- CuInTe2 (I-42d): rVV10 lattice constant a 6.327 Å, unit cell dimension c 12.703 Å; vs measured: a = 6.179, c = 12.36 Å
- C49 ZrSi$_{2}$: RPBE lattice constant a 3.722 Å, b-axis lattice constant 14.900 Å, unit cell dimension c 3.696 Å; vs measured: a = 3.72, b = 14.76, c = 3.67 Å (diffraction, on the paper's own axes)
- HgCdSBr (Cmmm): BLYP calculated direct gap E$_{g}$^dir 1.88 eV
- LaCuOS (#129): DFT-PBEsol ΔH$_{f}$ -2.11 eV per atom
- ScF3 (Pm-3m): r2SCAN0 calculated direct gap E$_{g}$^dir 10.69 eV
- hexagonal La$_{2}$O$_{3}$ (#164): MS2 volume 16.1 Å³ per atom; vs measured: La2O3 (Ia-3): volume 18.62 Å³/atom (diffraction)
- wurtzite CdSe: vdW-DF2 shear modulus of a randomly oriented polycrystal 12.4 GPa, isotropic modulus of elasticity E 33.5 GPa, ν (polycrystalline) 0.351, elastic stiffness constant C$_{11}$ 55.1 GPa, elastic stiffness constant C$_{12}$ 31.4 GPa, elastic stiffness constant C$_{13}$ 25.4 GPa; vs measured: shear modulus 15.3 GPa, Young's modulus 41 GPa (polycrystal, 298 K), Poisson's ratio 0.38 (polycrystal, 295 K, from pulse-echo speeds of sound), C11 74.1 GPa (hexagonal, single crystal, 298 K), C12 45.2 GPa (hexagonal, single crystal, constant electric field), C13 39.3 GPa (hexagonal, point group 6mm, single crystal)
- Tl$_{2}$Hg$_{3}$Te$_{4}$ (#15): revPBE+D3 ΔH$_{f}$ -0.15 eV per atom
- alpha-CsCl (Pm-3m): DFT-r2SCAN longitudinal sound speed 2.88 km/s, v$_{T}$ 1.65 km/s, Θ$_{D}$ 166 K; vs measured: longitudinal speed of sound 2.82 km/s (CsCl type, 286 K, Hill average from single-crystal constants, ultrasonic pulse), transverse speed of sound 1.586 km/s (CsCl type, 298 K, Hill average from single-crystal constants, ultrasonic pulse), Debye temperature 168 K
- Na$_{5}$Al$_{3}$F$_{14}$ (#128): BLYP calculated band gap 6.50 eV
- ScCl$_{3}$ (#148): optB86b-vdW lattice constant a 6.335 Å, unit cell dimension c 17.593 Å; vs measured: a = 6.39, c = 17.82 Å (DO5)
- spinel Na$_{2}$WO$_{4}$: HSE06+D3 total (electronic + ionic) dielectric constant 5.5; vs measured: static permittivity 5.6 (ceramic, microwave frequency)